* BiInO3 in Pna21: r²SCANh volume per atom 14.1 Å³/atom [lab value: volume 13.99 Å³/atom (diffraction)]
* Al<sub>2</sub>Si<sub>7</sub>As<sub>2</sub> in R3m: r2SCAN volume per atom 21.1 Å³/atom
* V<sub>3</sub>Cu<sub>2</sub>AgSr<sub>2</sub>O<sub>12</sub> in Fddd: r²SCAN+U volume per atom 12.7 Å³/atom
* NbTiB<sub>4</sub> in P6/mmm: PBEsol volume per atom 8.7 Å³/atom
* LaAlO in P4/nmm: r2SCAN volume per atom 23.1 Å³/atom
* ordered La<sub>2</sub>Gd<sub>2</sub>Cu<sub>2</sub>Zr<sub>0.5</sub>Ti<sub>0.5</sub>O<sub>10</sub> in P-1: r²SCAN+U volume per atom 12.9 Å³/atom
* Sc2Mg3Ti2B12N in R3m: r2SCAN volume per atom 9.5 Å³/atom
* BeAl2GeAs4 in I-42m: r2SCAN volume per atom 21.4 Å³/atom
* TaNaO<sub>2</sub> in P-6m2: r2SCAN volume per atom 10.9 Å³/atom
* Ir<sub>5</sub>Fe in Cmmm: r2SCAN volume per atom 13.9 Å³/atom
* orthorhombic SiAs<sub>2</sub>: r2SCAN volume per atom 24.7 Å³/atom [lab value: SiAs2 (Pa-3): volume 18.21 Å³/atom (diffraction)]
* ordered PbHf<sub>0.5</sub>Ti<sub>0.5</sub>O<sub>3</sub> in Pc: r2SCAN volume per atom 13.6 Å³/atom
* LiCdBS3 in Cc: r²SCAN+rVV10 volume per atom 18.5 Å³/atom
* ordered YTe<sub>0.25</sub>Se<sub>0.75</sub> in I4/mmm: r²SCAN+rVV10 volume per atom 25.1 Å³/atom
* TaLaO<sub>4</sub> in P2<sub>1</sub>/c: r2SCAN volume per atom 13.2 Å³/atom [lab value: TaLaO4 (Cmc21): volume 13.61 Å³/atom (diffraction)]
* rhombohedral BiFeO3 in R3c: r²SCAN+U volume per atom 12.5 Å³/atom [lab value: volume 12.36 Å³/atom (296 K, diffraction)]